Computed values

[r²SCAN] tetragonal Y2Ni3AuSi4 (P-4m2): bulk modulus B = 146 GPa
[r²SCAN] Y2Pt4CuAl3 (P-4m2): modulus of elasticity in shear = 40.3 GPa, Young's modulus E = 110 GPa, Poisson's ratio = 0.37, mass per unit volume = 10.2 g/cm3, incompressibility K = 141 GPa, universal anisotropy index A^U = 0.80
[r²SCAN] tetragonal NiRhPt6 (P4/mmm): net magnetization = 0.51 Bohr magnetons per atom
[r²SCAN] cubic CaMg7 (Fm-3m): average partial charge on calcium by Bader partitioning = 1.15 e, average partial charge on magnesium by Bader partitioning = -0.16 e
[r²SCAN] Hf6BAs2 (P-62m): C_abs/V of a small sphere in water (400–700 nm) = 14 μm²/μm³, C_abs/V of a small sphere in water (700–1350 nm) = 3.3 μm²/μm³
[r²SCAN+rVV10] orthorhombic Cs3SbSe4 (Pnma): E(VB) − E(VB−1) = 0.00 eV
[r²SCAN+rVV10 shifted to the HSE06 gap] monoclinic C20H8Cl2N4O4 (P21/c): zero-frequency electronic refractive index = 1.94, high-frequency dielectric constant = 3.74, index of refraction n for 589 nm light = 2.02, long-wavelength refractive-index anisotropy = 0.543, birefringence at 589 nm = 0.637, Abbe number (ν_d) = 13
[r²SCAN+rVV10] monoclinic Na3Ti2VTe6 (C2/m): absolute difference between majority- and minority-spin VBM energies = 0.06 eV, absolute difference between majority- and minority-spin CBM energies = 0.25 eV
[r²SCAN] BaZn2Ga2 (P4/nmm): bare Drude plasma energy = 5.38 eV, lowest of the three principal unscreened plasma energies = 4.64 eV, lowest-energy plasmon = 11.21 eV, −ε′/ε″ (633 nm) = 0.08, α_s (opaque sample) = 39 %, visible light transmittance of a 10 nm film = 27 %
[r²SCAN] rhombohedral Y6TeO12 (R-3): oxygen 2p occupation number per atom = 5.0, occupied O 2p band centre relative to the VBM = -1.75 eV
[HSE06] orthorhombic CH3LiO3 (Pna21): calculated minimum direct energy gap = 7.25 eV, calculated energy gap including spin-orbit interaction = 7.21 eV
[r²SCAN] hexagonal Ca3Mg4 (P63/m): electric field gradient (EFG) V_zz at calcium nuclei = -1.04 ×10²¹ V/m², quadrupole asymmetry parameter for calcium = 0.43, size of the Ca NMR quadrupolar coupling C_Q = 1.02 MHz, Ca NQR frequency ν_NQR (highest line) = 0.215 MHz
[r²SCAN] hexagonal Nd2Co12P7 (P-6): worst-axis ρ_0λ = 50.3 ×10⁻¹⁶ Ω m², degree of transport spin polarisation = 55 %
[r²SCAN] Fe2CoAl2B2 (Cmmm): net magnetization = 0.00 Bohr magnetons per atom
[r²SCAN+rVV10] monoclinic (H3O)(HF)F (P21/c): atomic volume = 7.6 A^3/atom; vs experimental value: volume 8.41 Å³/atom (diffraction)
[r²SCAN] tetragonal CrPt6Al (P4/mmm): plasma energy = 4.60 eV, Fermi velocity v_F (rms) = 3.29 ×10⁵ m/s, bulk resistivity × electron mean free path = 8.93 ×10⁻¹⁶ Ω m², plasma frequency along the direction where it is lowest = 4.34 eV, largest principal plasma frequency = 4.72 eV, product of bulk resistivity and mean free path (ρ_0λ) along the optimal axis = 8.47 ×10⁻¹⁶ Ω m²